Calculated properties

Nb<sub>2</sub>TaPbO<sub>6</sub> [Amm2]; LDA; volume: 12.4 Å3/atom
HfSiO<sub>4</sub> [Cmmm]; PET-MAD-S 1.6 (machine-learned potential) (remark: without LO-TO splitting); highest phonon wavenumber at q = 0 (without LO–TO splitting): 877 cm-1 [lab value: HfSiO4 (I41/amd): highest zone-centre phonon 1018 cm⁻¹ (Raman spectroscopy)]
V<sub>3</sub>MnLi<sub>2</sub>O<sub>8</sub> [R3m]; SevenNet-0 (machine-learned potential); incompressibility: 105 GPa
CdCl2 [P-4m2]; PBE+D3(BJ); ΔE relative to R-3m: 82.57 meV/atom